First-principles data

At the PET-OMAD-S (machine-learned potential) level, Nb$_{3}$Te$_{4}$ (P6$_{3}$/m, No. 176) shows a volume per atom of 25.3 A^3/atom. Experimentally, it has a volume of 25.69 Å³/atom (diffraction). At the PET-OMat-S (machine-learned potential) level, delta′-Ti2N (I41/amd) shows a volume per atom of 12.8 A^3/atom. When it is measured, the volume is 12.58 Å³/atom (diffraction). According to GGA-PBEsol, SSe$_{2}$Zn$_{3}$ (Cmc2$_{1}$, No. 36) has a volume per atom of 21.3 A^3/atom. According to PET-OMat-S (machine-learned potential), L12 Au$_{3}$Pd (Pm-3m, No. 221) has a volume per atom of 17.2 A^3/atom. According to MACE-MPA-0+D3(BJ) (machine-learned potential), BaO$_{6}$SrZr$_{2}$ (P4/mmm, No. 123) has a volume per atom of 14.9 A^3/atom. At the MACE-MPA-0+D3(BJ) (machine-learned potential) level, S$_{8}$Sn$_{2}$TiZr (P2, No. 3) shows a volume per atom of 21.5 A^3/atom. At the GGA-PBEsol level, AlBiGaO$_{6}$Y (R3, No. 146) shows a volume per atom of 11.0 A^3/atom. According to optB88-vdW, HgTe (F-43m) has a volume per atom of 37.5 A^3/atom. In experiments on HgTe (F-43m), the volume is 34.01 Å³/atom (diffraction). According to MACE-MPA-0 (machine-learned potential), ScAlN2 (P3m1) has a volume per atom of 12.4 A^3/atom. At the MACE-MPA-0+D3(BJ) (machine-learned potential) level, O$_{4}$SiSn (Pc, No. 7) shows a volume per atom of 17.2 A^3/atom. At the r²SCAN level, Al$_{12}$HfZr$_{3}$ (Amm2, No. 38) shows a volume per atom of 17.1 A^3/atom. At the LDA level, Ca2ZrTiO6 (I4/m) shows a volume per atom of 11.7 A^3/atom. At the GGA-PBEsol level, BaK$_{3}$ (Fm-3m, No. 225) shows a volume per atom of 67.9 A^3/atom. According to PET-OMat-S (machine-learned potential), Ge$_{3}$Mg$_{8}$Si (Pm-3m, No. 221) has a volume per atom of 21.8 A^3/atom. According to GGA-PBEsol, Nb$_{3}$O$_{8}$Ta (Cmmm, No. 65) has a volume per atom of 11.7 A^3/atom. At the GGA-PBEsol level, InB5N6 (P31m) shows a volume per atom of 7.1 A^3/atom. At the GGA-PBE level, As$_{3}$Ga$_{4}$Sb (P-43m, No. 215) shows a volume per atom of 25.3 A^3/atom. At the r2SCAN+D3(BJ) level, Bi$_{3}$S$_{2}$SbSe$_{2}$Te$_{2}$ (Cm, No. 8) shows a volume per atom of 29.7 A^3/atom. According to GGA-PBEsol, face-centered cubic lithium metal has a volume per atom of 20.4 A^3/atom. In experiments on Li (Fm-3m), the volume is 21.35 Å³/atom (diffraction). At the GGA-PBEsol level, O$_{8}$SnW$_{3}$ (Immm, No. 71) shows a volume per atom of 11.5 A^3/atom. At the GGA-PBEsol level, CdTe$_{4}$Zn$_{3}$ (P-43m, No. 215) shows a volume per atom of 29.5 A^3/atom. At the GGA-PBE level, CdGe$_{2}$MgP$_{4}$ (I-4, No. 82) shows a volume per atom of 22.8 A^3/atom. At the MACE-MPA-0 (machine-learned potential) level, Mn2BiAs (P-6m2) shows a volume per atom of 19.9 A^3/atom. At the PET-MAD-S 1.6 (machine-learned potential) level, Cs$_{4}$F$_{5}$Rb (C2/m, No. 12) shows a volume per atom of 26.2 A^3/atom.